Computed values

LDA predicts that lead oxide (PbO2) (Pnnm) (P = 4.5 GPa) has an atomic volume of 13.2 Å3/atom. Experiment gives PbO2 (P42/mnm) at ambient pressure a volume of 13.88 Å³/atom (diffraction).
PBEsol predicts that CoGa2 (P4/mmm) has an atomic volume of 14.5 Å3/atom.
r2SCAN+D3(BJ) gives gallium aluminum phosphide (GaAlP2) (C2/m) an atomic volume of 20.4 Å3/atom.
PBEsol predicts that Cl6 Rb2 S1 (Fm-3m) has an atomic volume of 26.5 Å3/atom.
HSEsol predicts that SrRh2B2N (I4/mmm) (at 5 GPa) has an atomic volume of 11.9 Å3/atom.
optPBE-vdW predicts that TaVSn intermetallic (Imma) has an atomic volume of 17.8 Å3/atom.
HSE06+D3(BJ) predicts that B1 Se1 (R-3m) has an atomic volume of 15.4 Å3/atom.
HSE06 predicts that Ti4NiPd (P4/mmm) has an atomic volume of 15.1 Å3/atom.